DFT results

rVV10 predicts that ZrMoSe<sub>4</sub> (P-6m2, No. 187) has a volume of 23.7 Å³ per atom.

PBEsol gives TiMoRh<sub>3</sub>Co<sub>3</sub> (P-4m2, No. 115) a near-Fermi-level density of states (DOS, window half-width ≈ 0.2 eV) of 0.794 states/eV per atom.

r²SCAN predicts that KYZr<sub>2</sub>O<sub>6</sub> (P4/mmm, No. 123) has a crystal density of 4.907 g/cc, a ⟨d<sub>NN</sub>⟩ of 2.205 Å, a unit-cell edge length a of 4.080 Å, a unit cell dimension c of 8.264 Å and a mean bond length between the Zr site and its 6 nearest neighbours of 2.068 Å.

GW (G₀W₀@PBE) predicts that cubic strontium stannate has a theoretical band gap of 3.06 eV. As measured, SrSnO3 (perovskite, Pnma) has an optical gap of 4.06 eV.

PBE predicts that ordered Zn<sub>0.5</sub>Cd<sub>0.5</sub>Se (P3m1, No. 156) ((0001) in-plane biaxial strain of +3.6%) has an ε<sub>zz</sub> (z normal to the (0001) plane) of -2.387 %.

GLLB-SC predicts that Ta3NbN4O4 (Cm) (-3% biaxial strain in the (100) plane, other dimensions held) has a harmonic mean of the directional hole effective masses of 1.219 m_0.

PBEsol gives perovskite SrTaNO<sub>2</sub> (I4/mcm, No. 140) ((100) plane strained biaxially by +4.5%, remaining dimensions unchanged) a conduction-band effective mass of 0.44 m_0.

LDA predicts that Mo<sub>2</sub>Cu (P-3m1, No. 164) (remark: doubtful: it includes the strain energy of another functional's geometry) has a ΔH<sub>f</sub> of 0.40 eV/atom.

PBEsol predicts that AgInSSe (Cc) (on the lattice of AgGaSSe) has a conduction-band effective mass of 0.10 m_0.

PBE+D3 predicts that Al5As3Sb2 (C2) (remark: doubtful) has a conduction-band effective mass of 0.33 m_0.

PBEsol gives A15 Ta<sub>3</sub>Au (Pm-3n, No. 223) ((110) in-plane biaxial strain of -3%) a volume of 16.9 Å³ per atom. Measurements on unstrained Ta3Au (Pm-3n) find a volume of 17.78 Å³/atom (diffraction).

r²SCAN predicts that Nb3Mo4 (C2/m) has a ΔH<sub>f</sub> of -0.13 eV/atom.

PBE gives PZO (Pnma, No. 62) a volume of 14.6 Å³ per atom. Experiment gives PbZrO3 (Pbam) a volume of 14.25 Å³/atom (300 K, diffraction).

PBE gives rutile manganese(II) fluoride a volume of 13.6 Å³ per atom. When it is measured, the volume is 13.11 Å³/atom (diffraction).

optB86b-vdW gives ZrTiSe4 (P-4m2) (at 4.5 GPa) (remark: doubtful) a near-Fermi-level density of states (DOS, window half-width ≈ 0.2 eV) of 0.130 states/eV per atom.

PBEsol predicts that bismuth scandate (R3c, No. 161) has a crystal density of 7.463 g/cc, a ⟨d<sub>NN</sub>⟩ of 2.104 Å, a unit-cell edge length a of 5.707 Å, a unit cell dimension c of 14.29 Å and a smallest separation between any bismuth atom and another atom of 2.321 Å.

SevenNet-0 (machine-learned potential) predicts that TiIrCoAl (P4mm, No. 99) (remark: without LO-TO splitting) has a highest-frequency Γ mode without LO–TO splitting of 351 cm⁻¹.

PBEsol gives bismuth (Im-3m, No. 229) a volume of 29.9 Å³ per atom. In experiments on Bi (R-3m), the volume is 34.99 Å³/atom (4 K, diffraction).

PBEsol predicts that δ-TiH2 (Fm-3m) (-1.2% uniaxial strain along [111]) (remark: without LO-TO splitting) has a highest-frequency Γ mode without LO–TO splitting of 1338 cm⁻¹.

LDA gives MgSn<sub>5</sub>Se<sub>6</sub> (Cmm2, No. 35) a volume of 25.5 Å³ per atom.

PBE predicts that Cr<sub>4</sub>MoGe<sub>3</sub> (I4/mcm, No. 140) has a volume of 13.9 Å³ per atom.

r²SCAN predicts that Hf2Zr3O10 (R-3m) has a harmonic mean of the directional hole effective masses of 0.728 m_0.

MACE-MPA-0 (machine-learned potential) predicts that WCrO6 (Pmma) (remark: without LO-TO splitting) has a highest-frequency Γ mode without LO–TO splitting of 1012 cm⁻¹.

revTPSS predicts that Mg<sub>14</sub>ZnAl (Amm2, No. 38) has a near-Fermi-level density of states (DOS, window half-width ≈ 0.4 eV) of 0.372 states/eV per atom.

PBE predicts that Ca<sub>2</sub>Si<sub>3</sub>C (R32, No. 155) (+2.4% uniaxial deformation along [1-100], cell otherwise fixed) has a near-Fermi-level density of states (DOS, window half-width ≈ 0.4 eV) of 0.312 states/eV per atom, a strain energy of 4.013 meV/atom and a uniaxial stress σ (positive in tension) of 2.933 GPa.

HSE06@PBE predicts that a sheet of SnBi2Te4 has an ionization energy of 5.11 eV.

PET-MAD-S 1.6 (machine-learned potential) gives TiNbRu2 (P4/mmm) (remark: without LO-TO splitting) a highest-frequency Γ mode without LO–TO splitting of 276 cm⁻¹.

LDA gives VNbO4 (Pmma) (remark: doubtful: it includes the strain energy of another functional's geometry) a ΔH<sub>f</sub> of -2.69 eV/atom.

SCAN predicts that TiNbGa<sub>2</sub> (Pmmm, No. 47) ((001) plane strained biaxially by -2.25%, remaining dimensions unchanged) has a near-Fermi-level density of states (DOS, window half-width ≈ 0.2 eV) of 0.407 states/eV per atom, a mean magnitude of the group velocity on the Fermi surface of 5.493 10⁵ m/s, a strain energy of 17.87 meV/atom and an average of the two in-plane principal stresses (tension taken as positive) of -8.973 GPa.

r²SCAN predicts that TiMo<sub>3</sub>N<sub>4</sub> (P2/m, No. 10) ((100) in-plane biaxial strain of -1.6%) has a near-Fermi-level density of states (DOS, window half-width ≈ 0.2 eV) of 0.425 states/eV per atom, a strain energy of 11.98 meV/atom and an average of the two in-plane principal stresses (tension taken as positive) of -12.13 GPa.

HSEsol predicts that cesium chloroplatinate (Fm-3m, No. 225) (-1.5% uniaxial strain parallel to [001]) has a theoretical band gap of 3.40 eV. As measured, unstrained Cs2PtCl6 (Fm-3m) has an optical gap of 2.16 eV (powder).

PBEsol gives FeMnCdPb (P4mm) a near-Fermi-level density of states (DOS, window half-width ≈ 0.2 eV) of 0.877 states/eV per atom, a mean magnitude of the group velocity on the Fermi surface of 2.772 10⁵ m/s, a spin polarisation in the vicinity of the Fermi level of -61.47 % and a max. atomic spin moment m<sub>s</sub> of 3.509 μB.